First-principles data

formula; symmetry; case; experimental value; theory; remark; result
tungsten disulfide; P6_3/mmc; -; volume 17.68 Å³/atom (diffraction); LDA; -; volume 17 Å3/atom
MgZnSe2; Pmc2_1; superlattice period 1 + 1; -; BLYP+D3; -; volume 25 Å3/atom
V3Mn3SnPb; P3m1; 2 + 2 superlattice; -; PET-OMat-S (machine-learned potential); -; "VRH shear modulus G 53.09 GPa; polycrystalline Young's modulus (Hill) 135.0 GPa"
TaSnC2; P3m1; superlattice period 4 + 4; -; SevenNet-0 (machine-learned potential); -; E_form 0.3 eV atom⁻¹
Sb2TaNbC4; P3m1; superlattice period 2 + 2; -; PBE+D3(BJ); -; volume 18 Å3/atom
PdNiSiGe; Pm; superlattice period 1 + 1; -; SCAN; doubtful: it includes the strain energy of another functional's geometry; E_form -0.4 eV atom⁻¹
Cu3Te2; P4mm; -; -; PBEsol+SOC; -; electronic density of states near the Fermi level (within about 0.4 eV) 0.371 states/eV per atom
magnesium metastannate; Cm; -; -; PBEsol; -; average nearest-neighbor distance around Sn (CN = 4) 2.073 angstrom
CoNi3Al4Si4; Cm; 2 + 2 superlattice; -; LDA; -; "mass density 4.689 g/cm^3; mean distance to the closest neighbouring atom 2.318 angstrom; unit-cell edge length a 12.69 angstrom; b-axis length 3.856 angstrom; c 6.681 angstrom; lattice parameter β (conventional cell) 99.44 deg"
In2GaAlAs4; Pmm2; -; -; LDA; -; "unit-cell edge length a 4.118 angstrom; b-axis length 8.242 angstrom; c 5.833 angstrom; mass density 5.250 g/cm^3; mean distance to the closest neighbouring atom 2.489 angstrom; average nearest-neighbor distance around As (CN = 4) 2.526 angstrom"
silver selenide; Fm-3m; -; Ag2Se (P212121): volume 19.86 Å³/atom (290 K, diffraction); SevenNet-l3i5 (machine-learned potential); -; volume 23 Å3/atom
Li2Ag4SnGe; P4/nmm; superlattice period 2 + 2; -; PBEsol; -; "mass density 7.961 g/cm^3; mean distance to the closest neighbouring atom 2.767 angstrom; unit-cell edge length a 4.553 angstrom; c 12.82 angstrom; average nearest-neighbor distance around Sn (CN = 8) 2.833 angstrom; average nearest-neighbor distance around Ge (CN = 8) 2.735 angstrom"
TaNbC2; P321; -; -; PET-MAD-S 1.6 (machine-learned potential); -; bulk modulus K 266 GPa
strontium titanate; P4mm; -; SrTiO3 (Pm-3m): volume 11.91 Å³/atom (diffraction); MACE-MPA-0 (machine-learned potential); -; volume 12 Å3/atom
gallium(II) sulfide; -; atomically thin sheet, bilayer, parallel stacking, S over Ga; -; PBE+D3(BJ); -; EA 3.9 eV
Rb2Li2SeS; Pmm2; 3 + 3 superlattice; -; r2SCAN; -; E_form -1.4 eV atom⁻¹
Mg2ZnCdO4; P-4m2; superlattice period 1 + 1; -; PBEsol; -; "direction-averaged optical dielectric constant 4.207; directionally averaged long-wavelength refractive index 2.051"
LaYBr6; P-6; -; -; LDA; -; harmonic average of the effective mass of holes over crystal directions 0.804 mₑ
PtNiCu; P3m1; -; -; PET-OMat-S (machine-learned potential); -; "VRH shear modulus G 79.40 GPa; polycrystalline Young's modulus (Hill) 209.3 GPa; elastic stiffness coefficient c11 338.4 GPa; elastic stiffness coefficient c12 137.7 GPa; elastic stiffness coefficient c13 117.2 GPa; elastic stiffness coefficient c33 309.0 GPa"
CaPbSn2F4I4; P4mm; superlattice period 2 + 2; -; LDA; -; harmonic average of the effective mass of holes over crystal directions 1.868 mₑ
LaGe2; P6/mmm; -; -; LDA; -; volume 23 Å3/atom
WSeTe; -; atomically thin sheet; -; PBE+D3(BJ); doubtful; EA 3.8 eV
cubic hafnium oxide; -; -; -; PBEsol; -; average electron effective mass 0.81 mₑ
RbSnBr3; Pm-3m; -; -; r2SCAN; -; average electron effective mass 0.14 mₑ